First-principles data

* MoTaNbC₃ in I4mm: DFT-LDA mean atomic volume 10.5 Å³ per atom
* CrPb2O5 in C2/m, -0.8% uniaxial strain along [100]: r2SCAN meta-GGA mean atomic volume 16.2 Å³ per atom [experiment: unstrained CrPb2O5 (C2/m): volume = 16.03 Å³/atom (diffraction)]
* beta′-AgZn: PET-OMat-S (machine-learned potential) mean atomic volume 16.1 Å³ per atom [experiment: volume = 15.72 Å³/atom (diffraction)]
* Cd₅MgS₃Se₃ in P3m1: DFT (PBEsol) mean atomic volume 26.0 Å³ per atom